DFT (PBE) run on CdInAlO4 in Imma finished: V/N = 13 Å³ per atom
DFT (PBE) run on MgZnGe₂O₆ in R3 finished: mass per unit volume = 5.379 g/cm3, average distance from each atom to its closest neighbor = 1.923 Å, cell length a = 5.025 Å, lattice constant c = 14.02 Å, mean Ge–neighbor distance (6 nearest neighbors) = 1.933 Å
DFT-LDA run on IrO₂, neutral Ir vacancy defect (Vac(Ir)) in a sheet, 36-atom cell, O-rich (remark: doubtful: it includes the strain energy of another functional's geometry) finished: ΔE_f = -1.7 eV
DFT (PBEsol) run on O'3-NaNiO₂ finished: ⟨v_F⟩ = 1.445 10⁵ m/s, largest local magnetic moment (spin contribution) = 0.701 μ_B [experiment: ordered moment 1 μB (monoclinic Jahn-Teller distorted layered structure, powder, for Ni, neutron diffraction)]